First-principles data

Within HSE06 hybrid DFT, Ag₃Sn (Fm-3m, No. 225) is found to have a computed band gap of 0.0 eV. In experiments on Ag3Sn (Pmmn), the band gap is 0 eV (a metal, no gap).
Within DFT (PBEsol), Fe4Co3Ni (I4/mmm) is found to have a density of states within about 0.2 eV of the Fermi level of 1.067 states/eV per atom, a spin polarisation near the Fermi level of -74.12 %, a largest spin moment on one atom of 2.682 μB, a magnetocrystalline anisotropy (positive for an easy axis) of 0.016 meV/atom, a magnetocrystalline anisotropy per volume (positive for an easy axis) of 0.229 MJ/m³ and an orbital moment of the most magnetic element of 0.056 μB.
Within DFT (PBEsol), Cr3C2 (Cmcm) (+2.4% uniaxial strain along [010]) is found to have a volume of 9 Å³ per atom. As measured, unstrained Cr3C2 (Pnma) has a volume of 8.98 Å³/atom (diffraction).
Within r2SCAN meta-GGA, Ca₃RhCu (P2₁/m, No. 11) (-1.6% isotropic strain within the (100) plane) is found to have a longest distance from Cu to its first shell of neighbours of 2.327 Å and a strain normal to the (100) plane of 1.822 %.
MnSnS₄ (P2/m, No. 10) (ferromagnetic (001) sheets with alternating magnetization) was studied in HSE06 hybrid DFT, where its computed band gap equals 0.8 eV.
PtTe2 (Pnma) was studied in rev-vdW-DF2, where its volume equals 25 Å³ per atom. In the lab, PtTe2 (P-3m1) shows a volume of 24.43 Å³/atom (diffraction).
Ti2Fe2Ir2SnAl (P-4m2) (-2% uniaxial strain along [110]) was studied in r2SCAN meta-GGA, where its volume equals 14 Å³ per atom.
Within DFT-LDA, C₆H₅N₃OTe (P2₁, No. 4) (at a pressure of 6 GPa) is found to have a hole mass (harmonic mean over directions) of 2.052 m_e.
Within DFT (PBEsol), ZrTaV₄ (Pmma, No. 51) is found to have a lattice constant a of 5.019 Å, a lattice constant b of 5.069 Å, a lattice constant c of 7.195 Å, a density of 8.634 g/cm³ and a mean distance to the nearest neighbour of 2.622 Å.
Within HISS, CV₂ (P-3m1, No. 164) (+2.4% uniaxial deformation along [0001]) is found to have a density of states within about 0.2 eV of the Fermi level of 0.329 states/eV per atom, a mean Fermi velocity of 2.844 10⁵ m/s, an energy relative to the unstrained cell of 9.623 meV/atom and a uniaxial stress, positive in tension of 11.78 GPa.
Within r2SCAN meta-GGA, HfNiGe₂ (Pmn2₁, No. 31) (-1.5% isotropic strain within the (100) plane) is found to have a density of states within about 0.2 eV of the Fermi level of 0.378 states/eV per atom, an energy relative to the unstrained cell of 4.512 meV/atom and a mean in-plane stress, positive in tension of -3.052 GPa.
Within PBEsol+D3(BJ), Sr5Bi2OSe (P4/mmm) (remark: doubtful: it includes the strain energy of another functional's geometry) is found to have an energy of formation of -1.6 eV per atom.
CaIrP (Pmc2₁, No. 26) was studied in PET-OMat-S (machine-learned potential), where its energy of formation equals -0.9 eV per atom.
Within r2SCAN+rVV10, Ge4OF6 (R3) is found to have a mean electron mass of 2.29 electron masses.
potassium antimony hexafluoride (R-3, No. 148) (at the lattice parameters of KUF₆) was studied in HISS (remark: without LO-TO splitting), where its top optical phonon equals 667 cm⁻¹.
Cd4SSe2Te (R3m) was studied in PET-MAD-S 1.6 (machine-learned potential), where its lowest optical phonon at the zone centre (negative if imaginary) equals 41.90 cm⁻¹.
Within BEEF-vdW, Ge4SnSTe4 (R-3m) (at 1 GPa) is found to have a computed smallest direct gap of 0.247 eV.
MnNi5Fe2 (I4/mmm) (-3% biaxial strain in the (001) plane, other dimensions held) was studied in DFT (PBEsol) (remark: doubtful), where its energy relative to the unstrained cell equals 28.52 meV/atom.
Within DFT (PBEsol), HfPdCu (I4mm, No. 107) (-1.5% isotropic strain within the (110) plane) is found to have a volume of 15 Å³ per atom.
InAlAsSb (Pmc21) was studied in PET-OMAD-S (machine-learned potential), where its elastic Debye temperature equals 247.2 K.
Within r2SCAN meta-GGA, Hf₂PtNi (P2₁/m, No. 11) is found to have a volume of 17 Å³ per atom.
Within HSE06 hybrid DFT, CoNi₂Ga (P4/mmm, No. 123) (-1% isotropic strain within the (001) plane) is found to have a computed band gap of 0.0 eV.
C₆H₁₄N₂Te₁₀ (P-1, No. 2) was studied in r2SCAN+D3(BJ), where its computed band gap equals 1.0 eV.
C₁₀H₈I₂N₂Pt (C2/c, No. 15) was studied in r2SCAN+D3(BJ), where its shortest distance from N to its first shell of neighbours equals 1.342 Å and its longest distance from N to its first shell of neighbours equals 1.361 Å.
LiGa₃As₂Se₂ (P-4m2, No. 115) was studied in DFT (PBEsol), where its mean electron mass equals 0.08 electron masses.
Within vdW-DF-C09, MoRh₂Pt (Pmm2, No. 25) (+2.25% uniaxial deformation along [010]) is found to have a density of states within about 0.2 eV of the Fermi level of 1.086 states/eV per atom, a mean Fermi velocity of 3.575 10⁵ m/s, an energy relative to the unstrained cell of 8.878 meV/atom and a uniaxial stress, positive in tension of 8.605 GPa.
Pd₂Pt₄Ge₃ (Amm2, No. 38) (+1% uniaxial deformation along [010]) was studied in PET-OMat-S (machine-learned potential), where its energy relative to the unstrained cell equals 0.473 meV/atom and its uniaxial stress, positive in tension equals 0.932 GPa.
Within PET-OMat-S (machine-learned potential), Ti3MoSi4C8 (R3m) (at 6 GPa) is found to have a volume of 11 Å³ per atom.
Within r2SCAN-L, Pd₅Pt (P-62m, No. 189) is found to have a volume of 15 Å³ per atom.
Ti₅Rh (C2/m, No. 12) (+1.12% shear, axes [001] and [010]) was studied in r2SCAN meta-GGA, where its density of states within about 0.2 eV of the Fermi level equals 1.331 states/eV per atom, its energy relative to the unstrained cell equals 0.417 meV/atom and its shear stress equals 0.739 GPa.
CrMn₂I₆ (C2/m, No. 12) (+0.5% isotropic strain within the (001) plane) was studied in rev-vdW-DF2, where its net moment equals 1.6 μB per atom.
Cs₂NaMnH₆ (P-3m1, No. 164) was studied in mBJ, where its mean electron mass equals 2.62 electron masses.